First-principles data

Compound	Symmetry	Case	Theory	Remark	Result	expt.
Ge3Si	P3m1, no. 156	-	PBEsol	-	elastic constant C44 40.75 GPa; Poisson's ratio (Hill average) 0.223; Vickers hardness (empirical estimate) 7.612 GPa; longitudinal speed of sound in a polycrystal 5.517 km/s; transverse speed of sound in a polycrystal 3.294 km/s; elastic Debye temperature 387.5 K	-
Mg-Bi compound Mg3Bi2	P-3m1, no. 164	same cell size and shape as Mg3Sb2	PBE	-	elastic constant C44 19.38 GPa; Poisson's ratio (Hill average) 0.333; longitudinal speed of sound in a polycrystal 3.515 km/s; transverse speed of sound in a polycrystal 1.758 km/s; elastic Debye temperature 197.1 K	unstrained Mg3Bi2 (P-3m1): longitudinal speed of sound 3.12 km/s (polycrystal, resonant ultrasound spectroscopy), transverse speed of sound 1.522 km/s (polycrystal, resonant ultrasound spectroscopy), Debye temperature 175 K (single crystal, calorimetric, T^3 term of low-temperature heat capacity)
Ga3P2N	P3m1, no. 156	-	PET-OMAD-S (machine-learned potential)	-	elastic constant C44 44.22 GPa; Poisson's ratio (Hill average) 0.283; Vickers hardness (empirical estimate) 7.364 GPa; longitudinal speed of sound in a polycrystal 5.897 km/s; transverse speed of sound in a polycrystal 3.244 km/s; elastic Debye temperature 418.4 K	-
Ti-Cu-Al compound TiCuAl	I4mm, no. 107	-	EAM (force field)	doubtful: it relaxed to a cell whose proportions differ from the given one's by over 8%	elastic constant C44 53.97 GPa; Poisson's ratio (Hill average) 0.315; longitudinal speed of sound in a polycrystal 5.026 km/s; transverse speed of sound in a polycrystal 2.612 km/s; elastic Debye temperature 348.6 K	-
Ti-Ru-Cu compound Ti2RuCu	P4mm, no. 99	-	PET-OMat-S (machine-learned potential)	-	elastic constant C44 78.77 GPa; Poisson's ratio (Hill average) 0.323; longitudinal speed of sound in a polycrystal 5.612 km/s; transverse speed of sound in a polycrystal 2.869 km/s; elastic Debye temperature 391.5 K	-
Ru-W-Mo compound RuWMo2	Fm-3m, no. 225	-	PBEsol	-	elastic constant C44 117.6 GPa; Drude plasma energy (mean over directions) 7.386 eV; resistivity times mean free path, ρλ (mean over directions) 4.894 10⁻¹⁶ Ω m²; Poisson's ratio (Hill average) 0.353; longitudinal speed of sound in a polycrystal 5.689 km/s; transverse speed of sound in a polycrystal 2.714 km/s	-
Ga2PAs	P-4m2, no. 115	-	PET-OMAD-S (machine-learned potential)	-	elastic constant C44 53.24 GPa; Poisson's ratio (Hill average) 0.260; Vickers hardness (empirical estimate) 6.112 GPa; longitudinal speed of sound in a polycrystal 5.114 km/s; transverse speed of sound in a polycrystal 2.914 km/s; elastic Debye temperature 347.5 K	-
Cu-Ru-Al compound CuRu3Al2	P-3m1, no. 164	-	PET-OMAD-S (machine-learned potential)	-	elastic constant C44 77.31 GPa; Poisson's ratio (Hill average) 0.314; longitudinal speed of sound in a polycrystal 6.041 km/s; transverse speed of sound in a polycrystal 3.148 km/s; elastic Debye temperature 447.0 K	-
NiAs-type NiS	-	-	PET-OMAD-S (machine-learned potential)	-	elastic constant C44 10.05 GPa; Poisson's ratio (Hill average) 0.436; longitudinal speed of sound in a polycrystal 5.381 km/s; transverse speed of sound in a polycrystal 1.818 km/s; elastic Debye temperature 263.6 K	Debye temperature 373 K (calorimetric, low-temperature heat capacity)
purple plague (AuAl2)	-	-	PBE	-	elastic constant C44 49.59 GPa; Poisson's ratio (Hill average) 0.337; longitudinal speed of sound in a polycrystal 4.563 km/s; transverse speed of sound in a polycrystal 2.262 km/s; elastic Debye temperature 285.7 K	Debye temperature 192 K (from 197Au recoil-free fraction, Mössbauer recoil-free fraction)
Ge3C	P-4m2	-	GFN1-xTB (tight binding)	-	elastic constant C44 50.25 GPa; Poisson's ratio (Hill average) 0.290; Vickers hardness (empirical estimate) 7.048 GPa; longitudinal speed of sound in a polycrystal 5.498 km/s; transverse speed of sound in a polycrystal 2.990 km/s; elastic Debye temperature 377.0 K	-
titanium molybdenum nitride TiMoN2	P-6m2, no. 187	-	PET-OMAD-S (machine-learned potential)	-	elastic constant C44 179.4 GPa; Poisson's ratio (Hill average) 0.232; longitudinal speed of sound in a polycrystal 8.651 km/s; transverse speed of sound in a polycrystal 5.110 km/s; elastic Debye temperature 793.1 K	-
Mg3STe2	I-4m2, no. 119	-	PET-MAD-S 1.6+D3(BJ) (machine-learned potential)	-	elastic constant C44 22.08 GPa; Poisson's ratio (Hill average) 0.332; longitudinal speed of sound in a polycrystal 4.325 km/s; transverse speed of sound in a polycrystal 2.170 km/s; elastic Debye temperature 235.7 K	-
w-BN	-	-	PET-OMAD-S (machine-learned potential)	-	elastic constant C44 312.7 GPa; Poisson's ratio (Hill average) 0.130; longitudinal speed of sound in a polycrystal 15.53 km/s; transverse speed of sound in a polycrystal 10.13 km/s; elastic Debye temperature 1832 K	longitudinal speed of sound 16000 m/s (wurtzite, orientational average, inelastic X-ray scattering), transverse speed of sound 11450 m/s (wurtzite, orientational average, inelastic X-ray scattering), Debye temperature 1460 K (w-BN (wurtzite)); BN (F-43m): Poisson's ratio 0.12 (single crystal, dense-aggregate value from single-crystal elastic constants)
Li-Au compound LiAu3	Pm-3m, no. 221	-	PBEsol	-	elastic constant C44 46.76 GPa; Poisson's ratio (Hill average) 0.375; longitudinal speed of sound in a polycrystal 3.360 km/s; transverse speed of sound in a polycrystal 1.502 km/s; elastic Debye temperature 201.1 K	-
hcp Mg	-	-	PET-OMAD-S (machine-learned potential)	-	elastic constant C44 18.29 GPa; highest zone-centre vibration of the computed cell 250.6 cm⁻¹; Poisson's ratio (Hill average) 0.266; longitudinal speed of sound in a polycrystal 5.854 km/s; transverse speed of sound in a polycrystal 3.303 km/s; elastic Debye temperature 388.0 K	C44 16.4 GPa (experimental value quoted from the AIP Handbook), Poisson's ratio 0.29 (polycrystal, 295 K), longitudinal speed of sound 5.77 km/s (polycrystal, 295 K), transverse speed of sound 3.1 km/s (293 K), Debye temperature 400 K (compiled low-temperature limit)